First-principles data

bismuth indate in Pna2_1, #33, under biaxial strain of +1.5% in the (100) plane; r2SCAN; unit-cell parameter a: 5.894 angstrom; b-axis lattice constant: 5.722 angstrom; lattice constant c: 8.542 angstrom; mass density: 8.573 g/cc; average nearest-neighbour interatomic distance: 2.160 angstrom; shortest O–neighbor distance in the first coordination shell: 2.149 angstrom; vs expt.: BiInO3 (Pna21): a = 5.955, b = 5.602, c = 8.386 Å (diffraction, on the paper's own axes)
Ti3TaTl2C2 in P3m1, at 3 GPa; r2SCAN; unit-cell parameter a: 3.139 angstrom; lattice constant c: 14.12 angstrom; mass density: 10.44 g/cc; average nearest-neighbour interatomic distance: 2.344 angstrom; shortest C–neighbor distance in the first coordination shell: 2.115 angstrom; longest C–neighbour distance in the first coordination sphere: 2.185 angstrom
Pt3Ir2Co5 in P3m1, #156, under biaxial strain of +0.75% in the (0001) plane; r2SCAN; unit-cell parameter a: 2.697 angstrom; lattice constant c: 21.16 angstrom; mass density: 15.76 g/cc; average nearest-neighbour interatomic distance: 2.540 angstrom; shortest Ir–neighbor distance in the first coordination shell: 2.604 angstrom; longest Ir–neighbour distance in the first coordination sphere: 2.823 angstrom
TlKIn2O2 in Cm, at 8 GPa; r2SCAN; unit-cell parameter a: 11.03 angstrom; b-axis lattice constant: 3.264 angstrom; lattice constant c: 6.287 angstrom; mass density: 7.511 g/cc; average nearest-neighbour interatomic distance: 2.323 angstrom; shortest Tl–neighbor distance in the first coordination shell: 2.676 angstrom
SbTe in P-3m1, #164; rev-vdW-DF2; unit-cell parameter a: 4.334 angstrom; lattice constant c: 23.91 angstrom; mass density: 6.388 g/cc; average nearest-neighbour interatomic distance: 3.044 angstrom; vs expt.: a = 4.26, c = 23.9 Å (BiSe type)
TaCoAg in Cmcm, -1.6% uniaxial strain along [010]; r2SCAN; unit-cell parameter a: 2.943 angstrom; b-axis lattice constant: 15.72 angstrom; lattice constant c: 3.938 angstrom; mass density: 12.68 g/cc; average nearest-neighbour interatomic distance: 2.513 angstrom; shortest Ag–neighbor distance in the first coordination shell: 2.533 angstrom
Be3N2 in P63/mmc, -1.5% biaxial strain in the (0001) plane; HSE06; unit-cell parameter a: 2.787 angstrom; lattice constant c: 9.751 angstrom; mass density: 2.787 g/cc; average nearest-neighbour interatomic distance: 1.670 angstrom; shortest N–neighbor distance in the first coordination shell: 1.609 angstrom; longest N–neighbour distance in the first coordination sphere: 1.781 angstrom; vs expt.: unstrained Be3N2 (hexagonal high-temperature form, P63/mmc): a = 2.841, c = 9.693 Å; unstrained Be3N2 (β, hexagonal, P63/mmc): density 2.71 g/cm³ (theoretical (X-ray) density)
Ta3VCo2 in Fmm2, #42, +1.5% uniaxial strain parallel to [001]; r2SCAN; unit-cell parameter a: 4.895 angstrom; b-axis lattice constant: 8.384 angstrom; lattice constant c: 8.583 angstrom; mass density: 13.42 g/cc; average nearest-neighbour interatomic distance: 2.521 angstrom; shortest Co–neighbor distance in the first coordination shell: 2.448 angstrom
CdHgZn4Te6 in P3m1, #156; r2SCAN; unit-cell parameter a: 4.411 angstrom; lattice constant c: 21.94 angstrom; mass density: 6.018 g/cc; average nearest-neighbour interatomic distance: 2.691 angstrom
Au9InSn2 in P-6m2, #187; r2SCAN; unit-cell parameter a: 3.594 angstrom; mass density: 14.13 g/cc; average nearest-neighbour interatomic distance: 2.781 angstrom; shortest Sn–neighbor distance in the first coordination shell: 2.802 angstrom; longest Sn–neighbour distance in the first coordination sphere: 2.805 angstrom
La2NiCuSi4 in Amm2, #38, under biaxial strain of +1.2% in the (001) plane; r2SCAN; unit-cell parameter a: 4.151 angstrom; b-axis lattice constant: 4.301 angstrom; lattice constant c: 16.65 angstrom; mass density: 5.726 g/cc; average nearest-neighbour interatomic distance: 2.557 angstrom; shortest Cu–neighbor distance in the first coordination shell: 2.374 angstrom
Sc2MnNi2 in Immm, #71; r2SCAN (remark: not the ground state); unit-cell parameter a: 4.111 angstrom; b-axis lattice constant: 5.209 angstrom; lattice constant c: 7.555 angstrom; mass density: 5.383 g/cc; average nearest-neighbour interatomic distance: 2.503 angstrom
Hf7AlC2N2 in Pmm2, #25, under biaxial strain of +3% in the (001) plane; r2SCAN; unit-cell parameter a: 3.365 angstrom; b-axis lattice constant: 7.812 angstrom; lattice constant c: 7.243 angstrom; mass density: 11.59 g/cc; average nearest-neighbour interatomic distance: 2.195 angstrom; shortest Al–neighbor distance in the first coordination shell: 1.990 angstrom
RbTlZn2Sb2 in P-3m1, #164; PBEsol; unit-cell parameter a: 4.511 angstrom; lattice constant c: 10.31 angstrom; mass density: 6.072 g/cc; average nearest-neighbour interatomic distance: 2.945 angstrom
Sr2Nb2O7 in Cmc21, -1% uniaxial strain along [100]; r2SCAN; unit-cell parameter a: 3.925 angstrom; b-axis lattice constant: 26.96 angstrom; lattice constant c: 5.771 angstrom; mass density: 5.145 g/cc; average nearest-neighbour interatomic distance: 2.009 angstrom; shortest Sr–neighbor distance in the first coordination shell: 2.463 angstrom; vs expt.: Sr2Nb2O7 (Cmc21): a = 3.933, b = 26.726, c = 5.683 Å (on the paper's own axes); unstrained Sr2Nb2O7 (Cmc21): density 5.206 g/cm³ (from XRD lattice parameters)
Sb4Ta2O11 in P-1, +3% biaxial strain in the (001) plane; r2SCAN; unit-cell parameter a: 6.863 angstrom; b-axis lattice constant: 7.781 angstrom; lattice constant c: 9.916 angstrom; mass density: 6.542 g/cc; average nearest-neighbour interatomic distance: 1.961 angstrom; shortest Sb–neighbor distance in the first coordination shell: 1.976 angstrom